SrPbTi2O6 (P4/mmm) was studied in PBE, where its volume equals 12.3 Å3/atom.
Within r2SCAN, SnC (P6_3mc) (at p = 12 GPa) is found to have a volume of 14.9 Å3/atom.
Within PET-OMat-S (machine-learned potential), zinc-blende CdS (F-43m) (uniaxially strained by +2% along [001]) is found to have a volume of 26.2 Å3/atom. In the lab, unstrained CdS (F-43m) shows a volume of 24.81 Å³/atom (diffraction).
Within MACE-MPA-0 (machine-learned potential), TiTaSi2 (Immm) is found to have a volume of 15.1 Å3/atom.
Within LDA, Ni3In5Sn3Sb (Amm2) is found to have a volume of 21.3 Å3/atom.
Within PBEsol, ordered Co2Si0.75Ge0.25 (Pm) (uniaxially strained by -3% along [010]) is found to have a volume of 10.4 Å3/atom.
Within PET-OMAD-S (machine-learned potential), ScNbO4 (P-4m2) (at p = 5 GPa) is found to have a volume of 10.2 Å3/atom.
Within revTPSS, YLuO3 (P3m1) is found to have a volume of 13.0 Å3/atom.
ordered PtPdGe0.5Si1.5 (Pm) (uniaxially strained by -0.75% along [010]) was studied in PBEsol, where its volume equals 15.0 Å3/atom.
BaAl2HfO6 (R32) (at p = 3 GPa) was studied in PBE, where its volume equals 11.0 Å3/atom.
WSTe (P-6m2) was studied in PBE+D3(BJ), where its volume equals 20.4 Å3/atom.
FeCo2NiB4 (Pm) was studied in PBEsol, where its volume equals 7.6 Å3/atom.
Within GFN1-xTB (tight binding), ordered In0.5Ga0.5P (Pmn2_1) (biaxially strained by -1.5% in the (001) plane) is found to have a volume of 23.7 Å3/atom.
ordered CuGa0.5Al0.5O2 (P-3m1) (biaxially strained by +2.4% in the (0001) plane) was studied in PBEsol, where its volume equals 10.8 Å3/atom.
Within LDA, ordered Sn0.4Ge0.2Si0.4 (Imm2) (uniaxially strained by -1.2% along [100]) is found to have a volume of 24.7 Å3/atom.
Within PET-OMat-S (machine-learned potential), PtAl2 (I4/mmm) (biaxially strained by -2% in the (001) plane) is found to have a volume of 14.9 Å3/atom. When unstrained PtAl2 (Fm-3m) is measured, the volume is 17.20 Å³/atom (diffraction).
ZnTlGaO4 (R3m) was studied in PBE, where its volume equals 12.7 Å3/atom.
Within PBE+U, Na2MnNiO3 (P212121) is found to have a volume of 13.6 Å3/atom.
Within GFN1-xTB (tight binding), ordered In0.5Al0.25Ga0.25N (P3m1) is found to have a volume of 14.9 Å3/atom.
RhCo2Pt3 (P4/mmm) (uniaxially strained by +1% along [100]) was studied in MACE-MPA-0 (machine-learned potential), where its volume equals 14.1 Å3/atom.
TiWO5 (Pmn2_1) (at p = 6 GPa) was studied in PBEsol, where its volume equals 12.7 Å3/atom.
In4AlSb5 (R3m) was studied in PET-OMat-S (machine-learned potential), where its volume equals 35.2 Å3/atom.
Within PBEsol, Sn3C2Ge (P3m1) (at 2 GPa) is found to have a volume of 19.0 Å3/atom.
Within PET-MAD-S 1.6 (machine-learned potential), VMoO5 (I4mm) is found to have a volume of 16.3 Å3/atom. In experiments on VMoO5 (P4/n), the volume is 13.30 Å³/atom (diffraction).
Within CHGNet 0.3.0 (machine-learned potential), Ag4Cu3Al (Pmm2) (biaxially strained by +2% in the (100) plane) is found to have a volume of 15.7 Å3/atom.
Within GFN1-xTB (tight binding), ordered Sn0.375Ge0.625 (Pm) is found to have a volume of 27.2 Å3/atom.
Within MACE-MPA-0 (machine-learned potential), Ti2CN (Pmmm) (Pmmm order) is found to have a volume of 9.9 Å3/atom.
Within GFN1-xTB (tight binding), In3P2As (Cm) (Cm ordered phase, 44% dissimilar pairs) is found to have a volume of 27.0 Å3/atom.
PdPt2 (P63/mmc) was studied in PET-OMat-S (machine-learned potential), where its volume equals 15.8 Å3/atom.
Within PBE, Co3RhAl4 (Im-3m) (biaxially strained by -1.5% in the (110) plane) is found to have a volume of 11.9 Å3/atom.
Within PET-MAD-S 1.6 (machine-learned potential), CoNi3Si8 (Pmmm) (biaxially strained by +1% in the (001) plane) is found to have a volume of 12.9 Å3/atom.
Within optB88-vdW, tetragonal BiOI is found to have a volume of 25.5 Å3/atom. Experimentally, it has a volume of 24.34 Å³/atom (295 K, diffraction).